First-principles data

HSE06 hybrid DFT run on Au3Cr in #139 finished: computed E_gap = 0.00 eV
HSE06 hybrid DFT run on Sb2O3 in #186 finished: computed E_gap = 1.64 eV [experimental value: Sb2O3 (senarmontite, Fd-3m): band gap = 4.2 eV]
HSE06 hybrid DFT run on Ba2In2O5 in Ima2, -2% uniaxial strain along [010] finished: computed E_gap = 2.15 eV [experimental value: Ba2In2O5 (Ima2): optical gap = 2.94 eV (at an unstated temperature, by diffuse reflectance spectroscopy, on a polycrystal)]
HSE06 hybrid DFT run on V2CSb in #194, +3% biaxial strain parallel to (0001) finished: computed E_gap = 0.00 eV
DD-RSH-CAM run on MgCs2Br2Cl2 in #139 finished: computed E_gap = 7.34 eV
r²SCAN+D3(BJ) run on p-chloranil (C6Cl4O2), P = 1.5 GPa finished: computed E_gap = 1.33 eV
DFT (PBEsol) run on chalcopyrite ZnSiP2, -0.8% biaxial strain parallel to (001) finished: computed E_gap = 1.24 eV [experimental value: ZnSiP2 (chalcopyrite, I-42d): band gap = 2.13 eV (300 K, pseudodirect, undoped)]
r²SCAN+D3(BJ)-ATM+SOC run on Cu2Pd4YSi in #166, under biaxial strain of +1.5% in the (0001) plane, other dimensions fixed finished: computed E_gap = 0.00 eV
HSE06 hybrid DFT run on Ruddlesden–Popper Ti3Sr4O10, P = 12 GPa finished: computed E_gap = 3.41 eV [experimental value: Ti3Sr4O10 (I4/mmm): band gap = 3.39 eV (film, 49.3 nm, in the basal plane, ellipsometry and reflectivity)]
r2SCAN meta-GGA run on Ni2Pd3 in #15, spins antiparallel between neighbouring (001) planes finished: computed E_gap = 0.00 eV
HSE06 hybrid DFT run on GaZn2AuSr in #107 finished: computed E_gap = 0.00 eV
DSH run on ZnPbMg2Te4 in #8 finished: computed E_gap = 1.85 eV